Calculated properties

crystal & symmetry & theory & remark & result & lab value \\
\hline
AgSr2AuO4 & C2/m & HSE06 & - & cell volume per atom 16 Å³/atom & - \\
K₂TlBi & Fm3̄m, cubic & r²SCAN+rVV10 & - & shear modulus 12.1 GPa; Young modulus 30.2 GPa & - \\
Li₅Mn₂SbP₂ & I4/mmm, tetragonal & r²SCAN+rVV10 & - & magnetic moment per atom 0.0 μB/atom & - \\
sodium hexachlorozirconate(IV) (Na₂ZrCl₆) & Pnnm, orthorhombic & HSE06 & - & calculated bandgap 4.8 eV & - \\
UIrGe₃ & I4mm, tetragonal & PBE & - & cell volume per atom 19 Å³/atom & - \\
dysprosium manganite (DyMnO₃) & Pnma, orthorhombic & r²SCAN & - & ρ_calc 7.85 g/cc; energy above the convex hull of competing phases -33 meV atom⁻¹ & - \\
BaMoF₆ & Fm3̄m, cubic & r²SCAN+U & - & calculated direct band gap 1.99 eV & - \\
TiCu₂Si₂ & I4/mmm, tetragonal & r²SCAN+rVV10 & - & ρ_calc 5.76 g/cc; energy above the convex hull of competing phases 70 meV atom⁻¹; DOS(EF) 0.22 per eV per atom & - \\
Ba₂TaMoO₆ & P4/mmm, tetragonal & r²SCAN & - & magnetic moment per atom 0.0 μB/atom & - \\
LaGdAl₂O₆ & Pmn2₁, orthorhombic & r²SCAN & - & formation energy from the elements -3.6 eV/atom & - \\
ordered Cs₀.₅Rb₀.₅CrF₃ & I422, tetragonal & r²SCAN+U & - & magnetic moment per atom 0.0 μB/atom & - \\
NaLiGeO₃ & Cm, monoclinic & r²SCAN & - & calculated direct band gap 4.04 eV & - \\
CoMnSe₂ & Cm, monoclinic & r²SCAN+rVV10 & - & cell volume per atom 21 Å³/atom & - \\
VSiO₄ & I4₁md, tetragonal & r²SCAN+U & - & ρ_calc 4.52 g/cc; energy above the convex hull of competing phases 86 meV atom⁻¹ & - \\
Sr₂NbMoO₆ & P2₁/c, monoclinic & r²SCAN & - & formation energy from the elements -2.9 eV/atom & - \\
TiTcAl₂ & Fm3̄m, cubic & r²SCAN & - & calculated bandgap 0.0 eV & - \\
Cs₂KCeCl₆ & Fm3̄m, cubic & r²SCAN & - & formation energy from the elements -2.5 eV/atom & - \\
mercury chromite (HgCr₂O₄) & Fd3̄m, cubic & PBEsol & - & cell volume per atom 12 Å³/atom & volume 11.53 Å³/atom (293 K, diffraction) \\
Na₂SrCo(PO₄)₂ & P2₁/c, monoclinic & r²SCAN & the magnetic order is undecided & magnetic moment per atom 0.0 μB/atom & - \\
Hf(SO₄)(TeO₃) & P3, trigonal & HSE06 & - & calculated direct band gap 6.26 eV & - \\
Bi₂CoO₆ & P3̄1m, trigonal & r²SCAN+U & - & ρ_calc 8.30 g/cc & - \\
LiSc5S8 & P-1 & r²SCAN & - & energy above the convex hull of competing phases 6 meV atom⁻¹ & - \\
Ga3PSe3 & Pc & r²SCAN+rVV10 & - & cell volume per atom 23 Å³/atom & - \\
Mg2IrH7 & Fm-3m & r²SCAN & - & cell volume per atom 7 Å³/atom & - \\
caesium tin chloride (CsSnCl₃) & R3m, rhombohedral & r²SCAN+rVV10 & - & ρ_calc 3.50 g/cc; energy above the convex hull of competing phases 27 meV atom⁻¹; cohesive energy per atom 3.33 eV/atom & CsSnCl3 (monoclinic, P21/c): density 3.45 g/cm³ (single crystal, directly measured density) \\
CsAuO₂ & Pmmm, orthorhombic & r²SCAN & - & ρ_calc 7.60 g/cc; cohesive energy per atom 3.26 eV/atom & - \\
Pd3Zn4 & Immm & r²SCAN & - & magnetic moment per atom 0.0 μB/atom & - \\
SrAg₂Si₂ & I4/mmm, tetragonal & r²SCAN & - & formation energy from the elements -0.3 eV/atom & - \\
TlPbSbO3 & P-1 & r²SCAN+rVV10 & - & cell volume per atom 20 Å³/atom & - \\
RbHgSb & P-6m2 & HSEsol & - & magnetic moment per atom 0.0 μB/atom & - \\
LuScF₆ & I4̄m2, tetragonal & HSE06 & - & calculated bandgap 8.6 eV & - \\
TlCuNiF₆ & F4̄3m, cubic & r²SCAN+U & - & magnetic moment per atom 0.0 μB/atom & - \\